{"formula": "Be3Al2Si6O18 (beryllium aluminium silicate)", "sg": "P6/mcc, #192", "xc": "PBE0", "volume [Å³ per atom]": 11.7, "expt.": "volume = 11.64 Å³/atom (diffraction)"}
{"formula": "Co2Na7O6", "sg": "C2/c, #15", "xc": "RPBE", "volume [Å³ per atom]": 15.5, "expt.": "volume = 14.47 Å³/atom (diffraction)"}
{"formula": "ZrSe3", "sg": "P21/m", "xc": "r2SCAN meta-GGA", "volume [Å³ per atom]": 25.0, "expt.": "volume = 23.74 Å³/atom (diffraction)"}
{"formula": "AgSbO3", "sg": "Fd-3m", "xc": "BEEF-vdW", "volume [Å³ per atom]": 14.4, "expt.": "volume = 13.44 Å³/atom (298 K, diffraction)"}
{"formula": "L10 IrNb", "xc": "SCAN", "volume [Å³ per atom]": 15.6, "expt.": "volume = 15.67 Å³/atom (diffraction)"}
{"formula": "antifluorite dipotassium monoxide", "xc": "r2SCAN+rVV10", "volume [Å³ per atom]": 21.1, "expt.": "volume = 22.22 Å³/atom (diffraction)"}
{"formula": "orthorhombic elemental iodine", "xc": "OFR2", "volume [Å³ per atom]": 40.5, "expt.": "volume = 41.15 Å³/atom (100 K, diffraction)"}
{"formula": "Th3Si2", "sg": "P4/mbm, #127", "xc": "MS2", "volume [Å³ per atom]": 24.8, "expt.": "volume = 25.50 Å³/atom (diffraction)"}
{"formula": "Magnéli phase V5O9", "sg": "P-1", "xc": "revTPSS", "volume [Å³ per atom]": 10.0, "expt.": "volume = 10.00 Å³/atom (diffraction)"}
{"formula": "BaTi5O11 (barium pentatitanate)", "sg": "P21/c, #14", "xc": "PBE+D3", "volume [Å³ per atom]": 11.9, "expt.": "volume = 11.77 Å³/atom (diffraction)"}
{"formula": "Tl2O3 (dithallium trioxide)", "sg": "Ia-3, #206", "xc": "optB88-vdW", "volume [Å³ per atom]": 15.4, "expt.": "volume = 14.65 Å³/atom (diffraction)"}
{"formula": "chalcopyrite zinc silicon diarsenide", "sg": "I-42d, #122", "xc": "r2SCAN0", "volume [Å³ per atom]": 21.3}
{"formula": "BiCsGeS4", "sg": "P21/c, #14", "xc": "MS2", "volume [Å³ per atom]": 29.3, "expt.": "volume = 28.72 Å³/atom (153 K, diffraction)"}
{"formula": "MnPd", "sg": "Pm-3m", "xc": "B3LYP", "volume [Å³ per atom]": 15.9, "expt.": "volume = 15.63 Å³/atom (diffraction)"}
{"formula": "B6O (hexaboron monoxide)", "sg": "R-3m, #166", "xc": "r2SCAN0", "volume [Å³ per atom]": 7.2, "expt.": "volume = 7.37 Å³/atom (diffraction)"}
{"formula": "SnGeS3", "sg": "P21/c", "xc": "r2SCAN meta-GGA", "volume [Å³ per atom]": 26.7, "expt.": "volume = 24.47 Å³/atom (diffraction)"}
{"formula": "pseudo-hollandite Cr5TlSe8", "xc": "r2SCAN meta-GGA", "volume [Å³ per atom]": 21.7, "expt.": "volume = 20.76 Å³/atom (diffraction)"}
{"formula": "BN (boron nitride)", "sg": "F-43m, #216", "xc": "HSEsol", "volume [Å³ per atom]": 5.8, "expt.": "volume = 5.91 Å³/atom (diffraction)"}
{"formula": "VCu2RbS4", "sg": "Ama2, #40", "xc": "B3LYP", "volume [Å³ per atom]": 25.4, "expt.": "volume = 22.71 Å³/atom (293 K, diffraction)"}
{"formula": "C15 Fe2Gd", "sg": "Fd-3m, #227", "xc": "PBE0", "volume [Å³ per atom]": 17.8}
{"formula": "Ga3Rh", "sg": "P42/mnm, #136", "xc": "HSE06 hybrid DFT", "volume [Å³ per atom]": 17.3, "expt.": "Ga3Rh (Cmc21): volume = 15.56 Å³/atom (diffraction)"}
{"formula": "Cs2ZnSn3Se8", "sg": "P212121", "xc": "BLYP", "remark": "it relaxed far from the starting structure", "volume [Å³ per atom]": 42.2, "expt.": "volume = 32.44 Å³/atom (293 K, diffraction)"}
{"formula": "Au2Sc", "sg": "I4/mmm, #139", "xc": "PET-OMat (a learned potential that was trained on PBE), at its own relaxed structure and not DFT's", "volume [Å³ per atom]": 18.7}
{"formula": "BaLiB9O15", "sg": "R-3c, #167", "xc": "BEEF-vdW", "volume [Å³ per atom]": 11.9, "expt.": "volume = 11.37 Å³/atom (293 K, diffraction)"}
{"formula": "tetragonal silver indium disulfide", "xc": "PBE+D3", "volume [Å³ per atom]": 24.3, "expt.": "volume = 24.16 Å³/atom (diffraction)"}
{"formula": "Gd5Si3", "sg": "P63/mcm", "xc": "LAK", "volume [Å³ per atom]": 26.3, "expt.": "volume = 25.19 Å³/atom (diffraction)"}
{"formula": "CaTaO2N (calcium tantalum oxynitride)", "sg": "Pmc21, #26", "xc": "r2SCAN+rVV10", "volume [Å³ per atom]": 12.2}
{"formula": "KGaSnSe4", "sg": "I222", "xc": "HSE06 hybrid DFT", "volume [Å³ per atom]": 33.0}
{"formula": "C15 Ir2Sc", "xc": "LAK", "volume [Å³ per atom]": 16.9, "expt.": "volume = 16.53 Å³/atom (diffraction)"}
{"formula": "GaCd2AgS4", "sg": "Pmn21, #31", "xc": "HSEsol", "volume [Å³ per atom]": 22.8, "expt.": "volume = 23.30 Å³/atom (293 K, diffraction)"}
{"formula": "B1 silver monochloride", "xc": "MS2", "volume [Å³ per atom]": 21.2, "expt.": "volume = 21.33 Å³/atom (diffraction)"}
{"formula": "osbornite (titanium(III) nitride)", "xc": "r2SCAN, at 300 K with vibrations", "volume [Å³ per atom]": 9.6, "expt.": "volume = 9.49 Å³/atom (diffraction)"}